{"formula": "UBi", "sg": "Pm-3m", "expt.": "UBi (Fm-3m): volume = 32.22 Å³/atom (diffraction)", "xc": "HSE03", "volume [Å³/atom]": 28.7}
{"formula": "tetragonal CuRhMnHf", "sg": "P-42m", "xc": "PBEsol", "volume [Å³/atom]": 14.7}
{"formula": "hexagonal ZnV4C2As", "sg": "P-6m2", "case": "+0.75% [11-20] uniaxial strain", "xc": "HSE12s", "volume [Å³/atom]": 11.6}
{"formula": "monoclinic Al2CuS3I", "sg": "Cm", "xc": "r2SCAN", "volume [Å³/atom]": 22.3}
{"formula": "Ba3GeAlSn2", "sg": "Imm2", "xc": "BEEF-vdW", "volume [Å³/atom]": 35.8}
{"formula": "hexagonal Al4LiNa3C4", "sg": "P-6m2", "xc": "PBEsol", "volume [Å³/atom]": 14.8}
{"formula": "rhombohedral Pt2Ge3Se5", "sg": "R-3m", "case": "at 3 GPa", "xc": "PBEsol", "volume [Å³/atom]": 18.8}
{"formula": "orthorhombic NbTaCr2C4", "sg": "Imma", "case": "Imma chemical order, 62% hetero-pairs", "xc": "PBEsol", "remark": "not the ground state", "volume [Å³/atom]": 9.8}